DFT results

## Au3Cd2 (C2/m)
PBEsol results
energy of formation: -0.16 eV per atom

## monoclinic AlAsIn$_5$NSb$_4$ (Pm)
PBE+D3 results
energy of formation: -0.03 eV per atom

## cubic BiNa$_2$NbO$_6$ (Fm$\bar{3}$m)
revTPSS results
energy of formation: -1.67 eV per atom

## monoclinic Ge$_4$Si$_3$Sn$_3$ (Cm)
MACE-MPA-0 (machine-learned potential) results
energy of formation: 0.08 eV per atom

## monoclinic AlAsGaInSb$_2$ (C2)
PBEsol results
energy of formation: -0.15 eV per atom

## AlGa3Te2Se2, sheet
r2SCAN results
remark: doubtful: it includes the strain energy of another functional's geometry
energy of formation: -0.54 eV per atom

## α-CdSO4 (Pmn21)
PBE results
energy of formation: -1.34 eV per atom
measured: formation enthalpy = -926.17 kJ/mol, or -1.5999 eV/atom (298 K)

## hexagonal Cu$_3$Sn (P6$_3$/mmc)
r²SCAN+D3(BJ) results
remark: doubtful: it includes the strain energy of another functional's geometry
energy of formation: 0.02 eV per atom
measured: Cu3Sn (ε): formation enthalpy = -31 kJ/mol, or -0.081 eV/atom (298 K)

## orthorhombic Cs$_2$Se$_3$ (Cmc2$_1$)
MACE-MPA-0 (machine-learned potential) results
energy of formation: -0.85 eV per atom

## chalcopyrite As$_2$MgSi
PET-OMat-S (machine-learned potential) results
energy of formation: -0.30 eV per atom

## orthorhombic Ge$_2$Si$_2$TaTi (F222)
SevenNet-l3i5 (machine-learned potential) results
energy of formation: -0.42 eV per atom

## orthorhombic MoN$_2$Nb (Imm2)
SevenNet-l3i5 (machine-learned potential) results
energy of formation: -0.66 eV per atom

## tetragonal AuBr (P4$_2$/ncm), two-dimensional structure, 1-layer
PBE+D3(BJ) results
energy of formation: -0.10 eV per atom

## pyrite-type NiS2 (Pa-3)
LDA results
remark: doubtful: it includes the strain energy of another functional's geometry
energy of formation: -0.50 eV per atom
measured: formation enthalpy = -131.38 kJ/mol, or -0.45388 eV/atom (cubic, 298.15 K)

## orthorhombic Ge$_3$Si$_7$ (Imm2)
WC results
remark: doubtful: it includes the strain energy of another functional's geometry
energy of formation: 0.02 eV per atom

## monoclinic GeS$_2$Se$_2$Sn (C2/m), two-dimensional structure, 1-layer
r²SCAN+D3(BJ) results
energy of formation: -0.27 eV per atom

## monoclinic Cd$_5$HgSe$_3$Te$_3$ (Cm)
PBE results
remark: doubtful: it includes the strain energy of another functional's geometry
energy of formation: -0.45 eV per atom

## LiNbO3-type LiO$_3$Ta
r2SCAN results
remark: doubtful: it includes the strain energy of another functional's geometry
energy of formation: -2.93 eV per atom
measured: formation enthalpy = -1416 kJ/mol (rhombohedral, powder, 298 K, oxide melt solution calorimetry with thermochemical cycle)

## rhombohedral AlIn$_3$O$_6$ (R3)
MACE-MPA-0 (machine-learned potential) results
energy of formation: -2.04 eV per atom

## hexagonal MoN$_2$W (P6$_3$/mmc)
PET-OMat-S (machine-learned potential) results
energy of formation: -0.44 eV per atom

## Hf4N3 (I4/mmm)
MACE-MPA-0 (machine-learned potential) results
energy of formation: -1.61 eV per atom

## hexagonal BeSiZr (P6$_3$/mmc)
LDA results
remark: doubtful: it includes the strain energy of another functional's geometry
energy of formation: -0.81 eV per atom

## trigonal Al$_3$GaH$_4$Si$_4$Sr$_4$ (P3m1)
PBEsol results
energy of formation: -0.47 eV per atom

## CaGa2Sb2 (R-3m)
PBE results
energy of formation: -0.44 eV per atom

## monoclinic AuCa$_6$Mg (C2/m)
PBEsol results
energy of formation: -0.16 eV per atom

## monoclinic AlGaP$_2$ (Cm)
PET-MAD-S 1.6 (machine-learned potential) results
energy of formation: -0.63 eV per atom

## rhombohedral Br$_3$CsMg (R$\bar{3}$m)
PBE results
remark: doubtful: it includes the strain energy of another functional's geometry
energy of formation: -1.74 eV per atom

## monoclinic B$_2$InMnV (C2/m)
LDA results
remark: doubtful: it includes the strain energy of another functional's geometry
energy of formation: -0.33 eV per atom

## orthorhombic Ca$_3$F$_6$MgO (Pmn2$_1$)
LDA results
energy of formation: -3.83 eV per atom

## monoclinic HfN$_3$Ti$_2$ (C2/c)
PBE results
remark: doubtful: it includes the strain energy of another functional's geometry
energy of formation: -1.83 eV per atom

## rhombohedral BiNbO$_6$Sn$_2$ (R3)
LDA results
remark: doubtful: it includes the strain energy of another functional's geometry
energy of formation: -1.90 eV per atom

## monoclinic S$_4$SnTa (P2/m), two-dimensional structure, 1-layer
rev-vdW-DF2 results
energy of formation: -0.73 eV per atom